We ran HSE12s on the (10-10) surface of NbV2 [P63/mmc] (13.1 Å film) and found that its calculated band gap is 0.00 eV.
We ran GGA-PBEsol on a ZnPbF6(11-20) slab [No. 148] (13.1 Å thick film) and found that its ionization potential is 9.25 eV.
When Na2CN2 [No. 12] is calculated with sX-LDA, the calculated smallest direct gap is 3.635 eV.
When Ag substituting for Ir (site 2 of 3) in Ir5Rh4Co [P4/mmm] (20% Ag) is calculated with r²SCAN, the density of states within about 0.4 eV of the Fermi level is 1.047 states/eV per atom, the spin polarisation near the Fermi level is -5.25 %, the net spin moment of the cell is 2.69 μB and the largest spin moment on one atom is 2.125 μB.
We ran HSE12s on wurtzite ZnS [P63mc] and found that its calculated widest gap near the Fermi level is 3.516 eV and its calculated gap between filled and empty levels is 3.516 eV. In experiments on it, the band gap is 3.91 eV (2H, 2 K, gap at Gamma).
When In5Ga2P2As5 [No. 44] is calculated with GGA-PBEsol, the lattice constant a is 4.173 Å, the lattice constant b is 29.18 Å and the lattice constant c is 5.907 Å.
We ran GGA-PBEsol on the Mn_Hf defect in cotunnite HfO2 [No. 62] (substitution level 1/8) and found that its substitution energy is 6.48 eV.
We ran r²SCAN on a NiAgF2(11-20) slab [No. 166] (4.4 Å thick film) and found that its work function is 3.59 eV.
We ran SG4 on the V_Nb× defect (next to 2 Cu, 10 Nb and 2 Ni) in Nb6NiCu [No. 139] (supercell size: 32 atoms) and found that its density of states within about 0.4 eV of the Fermi level is 0.997 states/eV per atom.
When the Co_Ni defect (site 3 of 3) in LaY2Ni9 [No. 12] (substitution level 1/27) is calculated with HSE06, the spin polarisation near the Fermi level is 16.44 % and the largest spin moment on one atom is 1.915 μB.
We ran r2SCAN+SOC on the (10-10) surface of GaAl2As3 [P63mc] (10.4 Å film) (remark: doubtful: it includes the strain energy of another functional's geometry) and found that its surface energy is 0.72 J/m².
We ran GGA-PBEsol on Au3Sn4 [No. 12] and found that its density of states within about 0.2 eV of the Fermi level is 0.379 states/eV per atom, its shear modulus (Hill average) is 17.37 GPa, its Young's modulus (Hill average) is 48.74 GPa, its Poisson's ratio (Hill average) is 0.403, its longitudinal speed of sound in a polycrystal is 3.156 km/s and its transverse speed of sound in a polycrystal is 1.272 km/s.
When a Cr4SnS8(001) slab [No. 216] (10.0 Å thick film) is calculated with TM, the net magnetic moment is 0.92 μB per atom.
When the Se_Te defect in Ag2CdSnTe4 [No. 121] (substitution level 1/16) is calculated with GW (G0W0@r2SCAN), the calculated widest gap near the Fermi level is 0.326 eV and the calculated gap between filled and empty levels is 0.326 eV.
We ran PET-OMat-S (machine-learned potential) on KMgSbCl6 [No. 149] and found that its shear modulus (Hill average) is 6.07 GPa, its Young's modulus (Hill average) is 16.04 GPa, its elastic constant C11 is 31.99 GPa, its elastic constant C12 is 18.38 GPa, its elastic constant C13 is 9.25 GPa and its elastic constant C33 is 14.18 GPa.
When a TaPd3(10-11) slab [No. 194] (13.2 Å thick film) is calculated with GAM (remark: doubtful: it includes the strain energy of another functional's geometry), the surface energy is 1.98 J/m².
We ran HSE06 on the Te_Ta× defect (next to 6 Se) in ordered TaWSe3.5Te0.5 [No. 6] (24-site supercell, all Δμ = 0 relative to the elemental phases) (remark: doubtful: it includes the strain energy of another functional's geometry) and found that its formation energy is 5.52 eV.
We ran v2-sregTM on the Cd_Si defect in hexagonal CrSi2 (Cd doping level: 4.17%) (remark: doubtful: the moment doesn't fit the electron count, so bands are partly filled on this k-mesh) and found that its net spin moment of the cell is 1.6 μB and its largest spin moment on one atom is 0.644 μB.
We ran r²SCAN on a Ca2Mg3Y(110) slab [No. 123] (10.8 Å thick film) and found that its surface energy is 0.75 J/m².
When USi2 [I41/amd] is calculated with BEEF-vdW, the volume is 17.7 Å³ per atom. Experimentally, it has a volume of 18.14 Å³/atom (diffraction).
When a CoPtNiAl(11-20) slab [No. 160] (5.4 Å thick film) is calculated with HSE06, the density of states within about 0.2 eV of the Fermi level is 0.261 states/eV per atom, the spin polarisation near the Fermi level is -3.04 % and the largest spin moment on one atom is 2.099 μB.
We ran PET-OMAD-S (machine-learned potential) on La2CuAl6Si4 [No. 166] and found that its bulk modulus is 76 GPa.
When In2Au2Sn [P21/m] is calculated with r2SCAN+SOC, the calculated band gap is 0.00 eV.
When the (100) surface of BeZn3Se4 [I-42m] (13.8 Å film) is calculated with HSE06, the mean distance to the nearest neighbour is 2.291 Å, the distance between the film's outermost nuclei is 14.36 Å and the shortest distance between two atoms is 2.144 Å.